First-principles data

crystal & space group & case & expt. & theory & remark & result \\
\hline
Bi1 Li3 & Fm$\bar{3}$m & at a pressure of 2 GPa & - & GGA-PBEsol & - & conduction-band effective mass 0.36 m0 \\
beta-Co & - & - & bulk modulus = 187 GPa (fcc) & GGA-PBE & - & bulk modulus B$_0$ 211 GPa \\
ordered W$_{0.5}$Mo$_{0.5}$S$_{0.5}$Se$_{1.5}$ & P3m1 & -2.25% (0001) biaxial strain, out-of-plane dimension fixed & - & PBE+D3(BJ) & - & hole effective mass (harmonic mean over directions) 0.979 m0; strain energy per atom 16.20 meV atom⁻¹; average in-plane stress (tensile positive) -6.155 GPa \\
Heusler MnCo$_2$Ge & - & - & formation enthalpy = -126.4 kJ/mol, or -0.3275 eV/atom (powder, 298 K, high-temperature direct synthesis calorimetry) & LAK & doubtful: it includes the strain energy of another functional's geometry & formation energy from the elements -0.19 eV atom⁻¹ \\
ordered GaSe$_{0.5}$S$_{0.5}$ & R3m & - & GaSe0.5S0.5 (alloy, layered hexagonal, P63/mmc): highest zone-centre phonon = 340 cm⁻¹ (Raman spectroscopy) & PBE+D3(BJ) & without LO-TO splitting & highest optical phonon frequency at Γ 339 cm⁻¹ \\
Ca1 Cr1 O6 Y2 & R$\bar{3}$ & - & - & GGA-PBEsol & - & crystal density 4.880 g/cm^3; mean nearest-neighbour distance 2.015 Å; lattice constant a 5.682 Å; unit-cell parameter c 13.36 Å; average nearest-neighbor distance at the 6-coordinate Y site 2.296 Å \\
Ge2 Ir1 Pt3 Si2 & Pm & - & - & GGA-PBE & - & volume 15.9 Å³/atom \\
C1 Ge1 Si2 & R3m & - & - & r²SCAN & - & average DOS within approximately ±0.2 eV of the Fermi level 0.217 states/eV per atom; average band velocity magnitude at E$_F$ 8.315 10⁵ m/s \\
InAlAsSb & R3m & - & - & PET-MAD-S 1.6 (machine-learned potential) & - & volume 28.6 Å³/atom \\
Hf1 O6 Pb2 Sn1 & C2/m & - & - & SevenNet-0+D3(BJ) (machine-learned potential) & - & volume 13.8 Å³/atom \\
SrSc2SnO6 & R32 & - & - & r2SCANh & - & computed VBM–CBM gap 2.48 eV \\
ordered Ba$_{0.5}$Sr$_{0.5}$Sb$_2$O$_6$ & P2/m & -2.25% (001) biaxial strain, out-of-plane dimension fixed & - & GGA-PBE & doubtful & hole effective mass (harmonic mean over directions) 2.463 m0 \\
O3 Ti1 V1 & R$\bar{3}$ & -1% (11$\bar{2}$0) biaxial strain & - & WC & - & magnetization M 0.00 Bohr magnetons per atom \\
GaAlPSb & R3m & -1% biaxial strain in the (0001) plane & - & GGA-PBE & - & volume 24.7 Å³/atom \\
elpasolite Rb$_2$KCrF$_6$ & - & - & a = 8.817 Å (diffraction) & GGA-PBEsol & - & crystal density 3.688 g/cm^3; mean nearest-neighbour distance 2.209 Å; lattice constant a 8.781 Å; average nearest-neighbor distance at the 6-coordinate Cr site 1.911 Å \\
CdZnSSe & P3m1 & - & - & MACE-MPA-0+D3(BJ) (machine-learned potential) & - & minimum optical phonon frequency ω$_{min}$ at the Γ point (imaginary modes negative) 40.64 cm⁻¹ \\
WRu & P4/mmm & - & - & r²SCAN & - & average DOS within approximately ±0.2 eV of the Fermi level 0.932 states/eV per atom; average band velocity magnitude at E$_F$ 6.266 10⁵ m/s \\
NbVC2 & R-3m & - & - & GGA-PBE & - & formation energy from the elements -0.52 eV atom⁻¹ \\
C1 Hf1 N1 Nb1 & C2 & - & - & r2SCAN+D3(BJ) & - & average DOS within approximately ±0.4 eV of the Fermi level 0.305 states/eV per atom; relative energy E$_{rel}$ (reference: R3m ordering) -2.472 meV atom⁻¹ \\
paraelectric LiNbO$_3$ & - & at a pressure of 8 GPa & LiNbO3 (trigonal, R3c) at ambient pressure: band gap = 4.0 eV & GLLB-SC & - & computed VBM–CBM gap 5.12 eV \\
O2 Zr1 & P4$_2$/nmc & -1.5% (001) biaxial strain, out-of-plane dimension fixed & O2 Zr1 (tetragonal, P42/nmc): refractive index = 2.05 (film, visible region, approximate); unstrained O2 Zr1 (baddeleyite, P21/c): size of the birefringence = 0.07 (greatest minus least index); unstrained O2 Zr1 (tetragonal, P42/nmc): electronic permittivity = 4.9 (orientation average) & GGA-PBEsol & - & minimum optical phonon frequency ω$_{min}$ at the Γ point (imaginary modes negative) 147.8 cm⁻¹; mean clamped-ion dielectric constant 5.598; isotropically averaged refractive index n(λ → ∞) 2.366; n$_e$ − n$_o$ -0.089 \\
Ge1 Hf1 In2 O7 & Cm & - & - & GGA-PBEsol & - & crystal density 6.381 g/cm^3; mean nearest-neighbour distance 1.888 Å; lattice constant a 6.680 Å; lattice constant b 8.911 Å; unit-cell parameter c 5.281 Å; conventional-cell β 101.0 degrees \\
Al1 Co1 Ru1 Sn1 & P4mm & -2% (001) biaxial strain & - & CHGNet 0.3.0 (machine-learned potential) & - & strain energy per atom 5.007 meV atom⁻¹; average in-plane stress (tensile positive) -2.845 GPa \\
MnSbSe2I & C2/m & +4.5% biaxial strain in the (001) plane, other dimensions held & - & GGA-PBE & - & magnetization M 1.00 Bohr magnetons per atom \\